DFT results

According to r2SCAN, orthorhombic Sr3HfPb2O9 [Cmmm, #65] (in the unit cell of Sr3HfTi2O9) has a calculated lowest direct band-gap energy E_dir of 2.339 eV.

At the HSE03 level, monoclinic ZrTi3O8 [P2, #3] shows a calculated lowest direct band-gap energy E_dir of 4.117 eV.

According to PBEsol, GeTi3O8 [P312] has a calculated lowest direct band-gap energy E_dir of 3.558 eV.

According to HSE03, orthorhombic bismuth orthoniobate [Cmmm, #65] has a calculated lowest direct band-gap energy E_dir of 2.176 eV. Experimentally, BiNbO4 (P-1) has a band gap of 3.36 eV (powder, diffuse reflectance).

At the GW (G0W0 from PBE) level, trigonal InGaN2 [P3m1, #156] (sheared by +2.4% between the [0001] and [1-100] axes) shows a calculated lowest direct band-gap energy E_dir of 0.942 eV. Measurements on In0.5Ga0.5N (alloy, wurtzite, P63mc) find a band gap of 1.75 eV (film, 295 K, optical absorption).

At the HSE06@PBE level, monoclinic Na2In2GeS6 [Cc, #9] (+2.25% strain applied along the [100] axis) shows a calculated lowest direct band-gap energy E_dir of 3.187 eV. When unstrained Na2In2GeS6 (Cc) is measured, the band gap is 3.17 eV (powder, 298 K, UV-vis diffuse reflectance).

According to HSE06@PBE, hexagonal InAlS3 [P63/mmc, #194] ([11-20] axis strained by +1%, remaining dimensions unchanged) has a calculated lowest direct band-gap energy E_dir of 2.130 eV.

At the PBEsol level, tetragonal BST 50/50 [P4mm, #99] shows a calculated lowest direct band-gap energy E_dir of 2.363 eV. Measurements on BaSrTi2O6 (alloy, Pm-3m) find a smallest direct gap of 3.96 eV (film, optical transmittance).

According to HSE06, BaPbSn2O6 [P4/mmm] has a calculated lowest direct band-gap energy E_dir of 3.596 eV.

According to PBEsol, rhombohedral MgZnO2 [R-3m, #166] (-4.5% biaxial (0001) strain at constant perpendicular cell length) has a calculated lowest direct band-gap energy E_dir of 3.451 eV. Measurements on MgZnO2 (alloy, P63mc) find a band gap of 4.5 eV (film).

At the PBE0@PBE level, CaCNSb [R3m] (at 1.5 GPa) shows a calculated lowest direct band-gap energy E_dir of 1.854 eV.

At the PBE level, TiSi3Ge4 [P-43m] shows a calculated lowest direct band-gap energy E_dir of 0.612 eV.

At the HSE03 level, a two-dimensional (2D) nanosheet of InGaS2 shows a calculated lowest direct band-gap energy E_dir of 3.182 eV.

At the r2SCAN level, willemite-II Si3N4 [I-43d] shows a calculated lowest direct band-gap energy E_dir of 4.829 eV. Experiment gives Si3N4 (cubic spinel, Fd-3m) a band gap of 4.8 eV (powder, soft X-ray absorption and emission spectroscopy).

According to r2SCAN, rhombohedral BiAlO3 [R3m, #160] has a calculated lowest direct band-gap energy E_dir of 3.480 eV.

According to HSE06@PBE, monoclinic hafnium(IV) silicate [P2, #3] has a calculated lowest direct band-gap energy E_dir of 6.408 eV.